KTl(CN)4 (I41/a): theory against experiment

### Volume
| source | value | notes |
|---|---|---|
| measured | 21.34 Å³/atom | 295 K, diffraction |
| r²SCAN+rVV10 | 19.66 Å³/atom | calculated |
| r²SCAN | 20.68 Å³/atom | calculated |